HSE06@PBE predicts that the (100) surface of tetragonal ordered Ge0.5Si0.5O2 [P-42_1m, No. 113] (8.7 Å film) has a computed electronic band gap of 4.65 eV. DFT (LDA) predicts that a 2D sheet of trigonal Hf2ZrSe6 [P-31m, No. 162] (1 layer) has an E_vac − E_CBM of 5.33 eV. DFT (PBE) gives the (110) surface of L10 NiPt [P4/mmm, No. 123] (7.7 Å film) a specific surface energy of 2.02 J/m^2. DFT (PBE) predicts that the (11-20) surface of rhombohedral ordered Mg0.5Zn0.5O [R-3m, No. 166] (4.5 Å film) has an E_vac − E_CBM of 3.69 eV. DFT (PBE) gives the (11-20) surface of hexagonal CoCu [P-6m2, No. 187] (8.6 Å film) a net spin moment of 0.81 μ_B/atom. DFT (r2SCAN) predicts that trigonal ordered ZrSe0.5Te1.5 [P3m1, No. 156] has an average DOS within approximately ±0.4 eV of the Fermi level of 0.295 states/eV per atom. MACE-MPA-0 (machine-learned potential) predicts that the point defect In_{Mo} in trigonal ordered W0.5Mo0.5N [P3m1, No. 156] (1 in 9) has a substitution energy E_sub of 1.01 eV. HSEsol gives monoclinic In3GaSe3S [Cm, No. 8] a computed minimum direct band gap of 1.154 eV. rev-vdW-DF2 predicts that the point defect He_{i}[0] in orthorhombic Nb2WMoSe8 [Pmm2, No. 25] (24-atom cell) has an average DOS within approximately ±0.4 eV of the Fermi level of 0.506 states/eV per atom. PET-MAD-S 1.6 (machine-learned potential) predicts that the (101) surface of Ni2TlS2 [I4/mmm] (7.1 Å film) has a specific surface energy of 0.43 J/m^2. DFT (LDA) gives a 2D sheet of HfSnS2Se2 (remark: doubtful: it includes the strain energy of another functional's geometry) a ΔE_mix vs. isostructural 2D HfSSe and 2D SnSSe of 41.34 meV per atom. DFT (r2SCAN) predicts that the point defect Ta_{Mo}[0] in rhombohedral TaWMoN3 [R3, No. 146] (24-atom cell, from the pure elements) has an E_form of -1.87 eV. DFT (PBE) gives the (11-20) surface of trigonal CaMn2P2 [P-3m1, No. 164] (7.5 Å film) an average DOS within approximately ±0.2 eV of the Fermi level of 0.647 states/eV per atom, a spin polarisation of the electronic states near the Fermi level of 2.24 % and a maximum local spin moment of 2.818 Bohr magnetons. DFT (LDA) predicts that triclinic Mo3Se2S4 [P1, No. 1] has a computed electronic band gap of 0.69 eV. TPSS predicts that the point defect N_{O} (site 3 of 3) in monoclinic RuIr3O8 [C2/m, No. 12] (12.5% N) has an average DOS within approximately ±0.4 eV of the Fermi level of 0.434 states/eV per atom. DFT (PBE) predicts that the (11-20) surface of NiAs-type MnSb [P63/mmc] (4.1 Å film) has an average DOS within approximately ±0.4 eV of the Fermi level of 0.681 states/eV per atom, a spin polarisation of the electronic states near the Fermi level of -15.29 % and a maximum local spin moment of 3.225 Bohr magnetons. DFT (PBEsol) gives zinc-blende GaP [F-43m] a compression modulus of 85 GPa. Experimentally, it has a bulk modulus of 88.3 GPa. SevenNet-0 (machine-learned potential) predicts that the point defect F_{i}[0] in hexagonal ordered Sn0.25Ge0.75 [P6_3mc, No. 186] (32-atom cell, Ge-rich) has an E_form of -2.35 eV. DFT (r2SCAN) gives the (010) surface of monoclinic ordered Ga0.75Al0.25N [Cm, No. 8] (4.7 Å film) (remark: doubtful: it includes the strain energy of another functional's geometry) a specific surface energy of 2.18 J/m^2. DFT (r2SCAN) predicts that zinc blende ZnS has an a-axis lattice constant of 5.387 Å. Measurements on it find a = 5.41 Å (cubic (c-ZnS)). HSEsol gives ZrTiO4 [P2/c] a computed minimum direct band gap of 4.326 eV. In the lab, ZrTiO4 (alloy, Pbcn) shows a band gap of 3.65 eV (diffuse reflectance at room temperature). revPBE predicts that MgZn4O5 [R3m] has a single-crystal elastic constant C13 of 72.91 GPa, a single-crystal elastic constant C33 of 209.3 GPa, a single-crystal elastic constant C44 of 32.52 GPa and a VRH Poisson's ratio of 0.355. SevenNet-l3i5 (machine-learned potential) gives the (010) surface of PdNiSi2 [Pmn21] (10.9 Å film) a specific surface energy of 1.27 J/m^2. HSE06@PBE predicts that the (110) surface of chalcopyrite MgSnAs2 [I-42d] (4.3 Å film) has a computed minimum direct band gap of 1.892 eV. DFT (r2SCAN) gives tetragonal diindium pentatelluride [I4/m, No. 87] (remark: doubtful: it includes the strain energy of another functional's geometry) an enthalpy of formation of -0.31 eV atom⁻¹. Experiment gives In2Te5 (phase not stated) a formation enthalpy of -175.3 kJ/mol (298.15 K). DFT (PBEsol) gives the (110) surface of cubic NbRu2Ti [Fm-3m, No. 225] (4.4 Å film) an average distance from each atom to its closest neighbor of 2.534 Å, a film thickness measured between the outermost atomic centers of 2.166 Å and a shortest interatomic distance of 2.534 Å. DFT (PBEsol) gives the (010) surface of orthorhombic NbMo [Cmmm, No. 65] (9.1 Å film) an average DOS within approximately ±0.2 eV of the Fermi level of 0.902 states/eV per atom. vdW-DF-cx gives the point defect Ir_{Ru} in cubic TaRuSb [F-43m, No. 216] (1 in 8) a computed largest energy gap near the Fermi level of 0.631 eV and a computed electronic gap between occupied and empty levels of 0.000 eV. DFT (PBE) gives the (10-10) surface of trigonal Hf2TiN3 [P-3m1, No. 164] (10.8 Å film) a work function Φ of 3.99 eV. rVV10 gives a sheet of WMoTe4 [Cm] (1 layer) an ionization potential of 4.92 eV. DFT (PBE) predicts that the (11-20) surface of TaNbCN [R3m] (4.7 Å film) has a specific surface energy of 2.79 J/m^2. DFT (PBEsol) predicts that trigonal TiNb2AlC2 [P3m1, No. 156] has an a-axis lattice constant of 3.092 Å and a lattice parameter c of 18.71 Å.